Computed values

With PET-OMAD-S+D3(BJ) (machine-learned potential), we obtain for cadmium mercury zinc selenide (Cd2HgZn2Se5) [R3m, no. 160] (remark: without LO-TO splitting) an ω_max(Γ) of 237 1/cm.
With r²SCAN+rVV10, we obtain for GeBi4Te7 [P-3m1, no. 164] (-0.8% [11-20] uniaxial strain) an E_strain of 0.377 meV/atom and a tension-positive uniaxial stress of -0.451 GPa.
Calculations on intermetallic Nb3Rh [Pm-3n, no. 223] with AM05 yield a mean atomic volume of 16.8 Å^3/atom. When Nb3Rh (Pm-3n) is measured, the volume is 16.73 Å³/atom (diffraction).
Calculations on Na2Pd3 [Immm] with MACE-MPA-0 (machine-learned potential) (remark: without LO-TO splitting) yield an ω_max(Γ) of 220 1/cm.
Calculations on wurtzite zinc sulfide [P6_3mc, no. 186] with PET-OMAD-S (machine-learned potential) yield an orientation-averaged phonon thermal conductivity at 300 K of 41.80 W m-1 K-1, a κL (⊥ c, 300 K) of 41.55 W m-1 K-1, a κL along the c axis at 300 K of 42.30 W m-1 K-1 and a Tr(κL)/3 at 300 K with zero isotopic mass variance of 47.76 W m-1 K-1. As measured, ZnS (phase not stated) has a thermal conductivity of 27 W/(m K) (polycrystal, CVD, multispectral grade). As measured, ZnS (sphalerite, F-43m) has a thermal conductivity of 26.6 W/(m K). As measured, ZnS (wurtzite, P63mc) has a thermal conductivity of 27 W/(m K) (in the basal plane).
Calculations on manganese cobalt germanide (Mn2CoGe) [F-43m, no. 216] (-3% biaxial strain parallel to (001)) with DFT-LDA yield a mean atomic volume of 10.8 Å^3/atom.
With HSE06 hybrid DFT, we obtain for barium aluminum nickel germanide (BaAlNiGe2) [F222, no. 22] a mean atomic volume of 20.2 Å^3/atom.
With DFT-LDA, we obtain for cesium hexafluorohafnate [Fm-3m, no. 225] a ν (Hill average) of 0.391, an aggregate compressional wave velocity VP of 2.346 km s⁻¹, a polycrystalline transverse sound velocity of 0.993 km s⁻¹ and a Debye temperature (elastic) of 126.0 K.
Calculations on RbBrF2 [R-3m, no. 166] with DFT (PBEsol) yield a min. optical phonon freq. at Γ (imag. as negative) of 64.68 1/cm, an average electronic part of the relative permittivity of 2.173, a directionally averaged long-wavelength refractive index of 1.474 and a birefringence (ne − no) of 0.199.
With SCAN, we obtain for lanthanum silver copper silicide (La2AgCuSi2) [P-6m2, no. 187] a density of states within about 0.2 eV of the Fermi energy of 0.448 states/eV per atom.
Calculations on sodium calcium magnesium arsenide (Na2CaMgAs2) [P-4m2, no. 115] with HSE06 hybrid DFT yield an enthalpy of formation of -0.77 eV atom⁻¹.
Calculations on CdZnSSe [Cm, no. 8] with DFT (PBEsol) yield a Γ-point frequency of the computational cell's topmost phonon branch of 299.3 1/cm and an energy of mixing ΔE_mix (reference states: Cd2SSe and Zn2SSe, both in space group Cm) of 9.760 meV/atom.
Calculations on intermetallic LiCaRuGa3 [R3m, no. 160] with PET-OMAD-S (machine-learned potential) yield a mean atomic volume of 17.2 Å^3/atom.
Calculations on intermetallic Mg3Cu2In [P4/mmm, no. 123] (+0.75% biaxial strain parallel to (001)) with r2SCAN meta-GGA yield a theoretical energy gap of 0.00 eV.
Calculations on Y2SiSe [I41/amd] with DFT (PBEsol) yield a density of states within about 0.2 eV of the Fermi energy of 0.220 states/eV per atom, a Hill shear modulus of 48.23 GPa, a VRH-averaged elastic modulus E of 119.6 GPa, an elastic stiffness constant C11 of 194.9 GPa, an elastic stiffness constant C12 of 20.39 GPa and an elastic stiffness constant C13 of 20.21 GPa.
With BEEF-vdW, we obtain for sodium silver titanium fluoride (NaAgTiF6) [P312, no. 149] (remark: doubtful) a direction-averaged hole mass mh (harmonic mean) of 9.136 m₀.
Calculations on Sr2Au2GeSi [P4mm] with optB86b-vdW yield a theoretical energy gap of 0.00 eV.
With PET-OMAD-S (machine-learned potential), we obtain for CdZnCuMgSe4 [I-4, no. 82] (remark: without LO-TO splitting) an ω_max(Γ) of 279 1/cm.
Calculations on nickel sulfide (Ni3S) [Cmcm, no. 63] with DFT (PBEsol) yield a crystal density of 7.686 g/cc, an average nearest-neighbor distance ⟨dNN⟩ of 2.140 Å, an a-axis lattice constant of 6.687 Å, a length of lattice vector b of 5.006 Å, a lattice constant c of 5.373 Å and an average of the 2 shortest interatomic distances from the Ni site of 2.150 Å.
Calculations on Ni9CdIn2 [P-3m1] with r2SCAN meta-GGA yield a density of states within about 0.4 eV of the Fermi energy of 0.805 states/eV per atom, a spin polarisation in the vicinity of the Fermi level of -55.61 % and a largest on-site spin moment of 0.426 μ_B.
With AM05, we obtain for L12 Pd3Ti (+0.75% biaxial strain parallel to (111)) an avg. Fermi velocity vF of 1.942 10⁵ m/s.
With DFT (PBEsol), we obtain for CuIn [P-1] (on the lattice of AuIn) a density of states within about 0.2 eV of the Fermi energy of 0.339 states/eV per atom, an avg. Fermi velocity vF of 9.691 10⁵ m/s, a Drude plasma energy ħω_p averaged over directions of 7.178 eV and an orientationally averaged ρλ figure of merit of 10.85 10⁻¹⁶ Ω m².
With DFT (PBEsol), we obtain for KIn2TaSe4 [I-42m] a direction-averaged hole mass mh (harmonic mean) of 0.448 m₀, a Hill shear modulus of 7.03 GPa, a VRH-averaged elastic modulus E of 19.00 GPa, an elastic stiffness constant C11 of 57.30 GPa, an elastic stiffness constant C12 of 9.64 GPa and an elastic stiffness constant C13 of 8.63 GPa.
Calculations on intermetallic NbVAl2 [I4/mmm, no. 139] with DFT (PBEsol) yield an enthalpy of formation of -0.24 eV atom⁻¹.
With TPSS, we obtain for InGa3N4 [R3m] (remark: doubtful: it includes the strain energy of another functional's geometry) an enthalpy of formation of -0.29 eV atom⁻¹.
With rev-vdW-DF2, we obtain for lithium copper aluminum selenide (LiCuAl2Se4) [I-4, no. 82] a theoretical energy gap of 1.53 eV.
With r2SCAN meta-GGA, we obtain for NaCl-type tin selenide (-1.2% [110] uniaxial strain) an E_strain of 0.776 meV/atom and a tension-positive uniaxial stress of -0.742 GPa.
Calculations on strontium lanthanum iridium phosphide (SrLaIr2P2) [P-3m1, no. 164] with DFT (PBEsol) yield a mean atomic volume of 20.7 Å^3/atom.
Calculations on intermetallic CdPdNiIn [F-43m, no. 216] with BLYP yield an enthalpy of formation of -0.15 eV atom⁻¹.
Calculations on Mg3Pt6Co2Ni [C2/m] with MACE-MPA-0 (machine-learned potential) yield a mean atomic volume of 14.5 Å^3/atom.
With PET-OMAD-S (machine-learned potential), we obtain for In3GaN4 [Cm] an aggregate compressional wave velocity VP of 5.646 km s⁻¹, a polycrystalline transverse sound velocity of 2.931 km s⁻¹ and a Debye temperature (elastic) of 401.1 K.
With MS2, we obtain for Sr2AlNbO6 [Fm-3m] an enthalpy of formation of -3.14 eV atom⁻¹.